[DFT-PBEsol] inverse Heusler Mn2CoAl, +2.4% equibiaxial strain in (001) (remark: doubtful): average volume per atom = 11.6 Å3/atom
[DFT-PBEsol] YFe4Al8 (I4/mmm): average volume per atom = 14.2 Å3/atom
[MACE-MPA-0+D3(BJ) (machine-learned potential)] lanthanum gallate (Imma): average volume per atom = 11.9 Å3/atom; vs measured: LaGaO3 (Pnma): volume 11.78 Å³/atom (diffraction)
[GFN1-xTB (tight binding)] Nb3ReS4Se4 (P3m1) (remark: doubtful: it relaxed to a cell whose proportions differ from the given one's by over 8%): average volume per atom = 17.0 Å3/atom
[DFT-PBEsol] In3AlSb4 (Pmm2): average volume per atom = 32.8 Å3/atom
[PET-MAD-S 1.6 (machine-learned potential)] VNb3N4 (R-3m): average volume per atom = 10.3 Å3/atom
[DFT-PBE] LiAg2 (P-62m), -2.4% uniaxial strain along [1-100]: average volume per atom = 16.5 Å3/atom
[SevenNet-0 (machine-learned potential)] 4H-germanium, 3 GPa: average volume per atom = 22.5 Å3/atom; vs measured: Ge (Fd-3m) at ambient pressure: volume 22.63 Å³/atom (diffraction)